Calculated properties

forsterite (Mg2SiO4) by DFT-PBEsol → cell volume per atom 10.4 A^3/atom [experimental value: volume 10.34 Å³/atom (diffraction)]